| Formula | Symmetry | Method | Volume [Å³/atom] | measured |
|---|---|---|---|---|
| LiSn2As2 | #166 | BLYP | 26.8 | - |
| chalcopyrite ZnSnP2 | #122 | DFT-r2SCAN | 22.6 | - |
| Bi6Cu3S10I | #62 | revPBE+D3 | 22.7 | volume 23.98 Å³/atom (296 K, diffraction) |
| CeCoIn5 | #123 | r2SCAN+D3 | 22.5 | volume 22.80 Å³/atom (diffraction) |
| rutile (TiO2) | - | revPBE | 10.8 | volume 10.39 Å³/atom (300 K, diffraction) |
| CrB-type YSi | Cmcm | rVV10 | 21.9 | - |
| BaTiSi3O9 | P-6c2 | optB88-vdW | 13.6 | volume 13.31 Å³/atom (diffraction) |
| perovskite RbMnF3 | Pm-3m | r2SCAN+U | 15.3 | - |
| GdPd3 | #221 | PET-OMATPES (a learned potential that was trained on r2SCAN), at its own relaxed structure and not DFT's | 17.4 | volume 16.98 Å³/atom (diffraction) |
| Li2MoO3(TeO3) | #14 | DFT-PBE | 12.7 | volume 12.17 Å³/atom (293 K, diffraction) |
| beta-NbPt3 | - | RPBE | 16.2 | volume 15.35 Å³/atom (diffraction) |
| Mn2Al3Si3O11(OH)3 | P21/m | vdW-DF2 | 9.7 | volume 9.33 Å³/atom (diffraction) |
| Sm2Mn3Sb4S12 | C2/m | DFT (LDA) | 19.9 | volume 22.05 Å³/atom (293 K, diffraction) |
| monoclinic Ga2O3 | - | rVV10 | 11.1 | volume 10.44 Å³/atom (273 K, diffraction) |
| trigonal Te | P3121 | PBE+D3 | 32.0 | volume 33.94 Å³/atom (diffraction) |
| Cu3Au-type PdCu3 | - | vdW-DF3-opt2 | 12.6 | volume 12.56 Å³/atom (diffraction) |
| CoFe2O4 | #74 | DFT-HSE06 | 10.5 | - |
| SrBi2O6 | #162 | DFT-HSE06 | 16.0 | volume 15.77 Å³/atom (diffraction) |
| KAg2SbS3 | P-1 | DFT (LDA) | 22.6 | volume 24.70 Å³/atom (293 K, diffraction) |
| Eu2W3O12 | C2/c | PBE0 | 14.1 | volume 13.89 Å³/atom (diffraction) |
| B11 TiAg | #129 | DFT (LDA) | 16.0 | TiAg (P4/mmm): volume 17.17 Å³/atom (diffraction) |
| Magnéli phase V5O9 | - | rev-vdW-DF2 | 10.0 | volume 10.09 Å³/atom (diffraction) |
| rock salt BaO | - | DFT-r2SCAN | 21.3 | - |
| Ca12Al14O33 | I-4 | HSE06+D3 | 14.2 | - |